{"compound": "ruthenium gold fluoride RuAuF6", "space_group": "P-31c", "method": "r2SCANh", "magnetization M [μB per atom]": 0.38}
{"compound": "CuSiAsS", "space_group": "R3m", "method": "MACE-MPA-0+D3(BJ) (machine-learned potential)", "minimum optical phonon frequency ω_min at the Γ point (imaginary modes negative) [cm-1]": 77.62}
{"compound": "Tl2SnCl6 (thallium hexachlorostannate)", "space_group": "Fm-3m", "measured": "a = 9.99 Å (K2PtCl6 type (J1_1))", "method": "r2SCAN", "a-axis length [Å]": 10.00, "ρ [g/cc]": 4.912, "average distance from each atom to its closest neighbor [Å]": 2.686}
{"compound": "K2Hf2O5", "space_group": "C2/m", "method": "SCAN+rVV10", "computed lowest direct band-gap energy E_dir [eV]": 4.131}
{"compound": "intermetallic TiCoNi2", "space_group": "P4/mmm", "system": "+2% (001) biaxial strain, out-of-plane dimension fixed", "method": "PBEsol", "average distance from each atom to its closest neighbor [Å]": 2.526, "smallest first-neighbour distance of titanium [Å]": 2.526, "longest Ti bond length in the first coordination shell [Å]": 2.549}
{"compound": "triclinic niobium trisulfide", "method": "rev-vdW-DF2", "V/N [A^3/atom]": 19.0}
{"compound": "TiAl3-type Pd3In", "space_group": "I4/mmm", "method": "r2SCAN+rVV10", "V/N [A^3/atom]": 15.9}
{"compound": "C16H22Br6F2N2Sn", "space_group": "P-1", "method": "PET-MAD-S 1.6+D3(BJ) (machine-learned potential)", "formation enthalpy [eV/atom]": -0.35}
{"compound": "C14 TaCo2", "measured": "TaCo2 (Fd-3m): volume 12.59 Å³/atom (diffraction)", "method": "EAM (force field)", "V/N [A^3/atom]": 13.0}
{"compound": "GeTe3", "space_group": "P4/mmm", "method": "revTPSS", "computed VBM–CBM gap [eV]": 0.00}
{"compound": "Sr3FeNb2O9", "space_group": "P-3m1", "method": "PET-OMat-S (machine-learned potential)", "V/N [A^3/atom]": 13.2}
{"compound": "intermetallic CaCd", "space_group": "Pnma", "method": "HSE06", "computed VBM–CBM gap [eV]": 0.00}
{"compound": "Pb2ZrO2Se2", "space_group": "I4/mmm", "system": "[110] axis strained uniaxially by +2%", "method": "r2SCAN+SOC", "V/N [A^3/atom]": 20.7}
{"compound": "YLu2Au3", "space_group": "P4/mmm", "method": "LAK", "mean density of states in a window of roughly ±0.2 eV centred on EF [states/eV per atom]": 0.477}
{"compound": "intermetallic Ca3Ag2In", "space_group": "P4/mmm", "method": "PBEsol", "remark": "without LO-TO splitting", "maximum zone-center phonon frequency (no LO-TO splitting) [cm-1]": 180}
{"compound": "C4Cl3CoO4Si", "space_group": "R3", "method": "rVV10", "electron band mass [m_0]": 3.52}
{"compound": "LuGa3C3", "space_group": "Cc", "method": "PBEsol", "direction-averaged hole mass mh (harmonic mean) [m_0]": 1.122}
{"compound": "intermetallic Mg2Ga", "space_group": "P-62c", "system": "under 2 GPa", "method": "OFR2", "mean density of states in a window of roughly ±0.4 eV centred on EF [states/eV per atom]": 0.317}
{"compound": "Cd3Se2Te", "space_group": "P3m1", "method": "r2SCAN", "direction-averaged hole mass mh (harmonic mean) [m_0]": 0.230}
{"compound": "intermetallic Ti4W5", "space_group": "P-3m1", "system": "ε_biax = -2% in the (10-10) plane", "method": "r2SCAN", "V/N [A^3/atom]": 15.7}
{"compound": "Co2Pt4AuCu", "space_group": "P4mm", "method": "HSE06", "mean density of states in a window of roughly ±0.2 eV centred on EF [states/eV per atom]": 0.349, "near-EF spin polarization [%]": -26.12, "largest atomic spin magnetic moment [Bohr magnetons]": 2.420}
{"compound": "intermetallic Ta3Ru4Cu", "space_group": "Pmmm", "method": "PBEsol", "V/N [A^3/atom]": 14.8}
{"compound": "Hf2Pt2Co2ZnGa", "space_group": "P-4m2", "system": "under 1.5 GPa", "method": "r2SCAN", "mean density of states in a window of roughly ±0.2 eV centred on EF [states/eV per atom]": 0.231, "near-EF spin polarization [%]": 95.87, "largest atomic spin magnetic moment [Bohr magnetons]": 1.555}
{"compound": "PbTiAs2O8", "space_group": "P-3", "method": "r2SCAN", "formation enthalpy [eV/atom]": -1.87}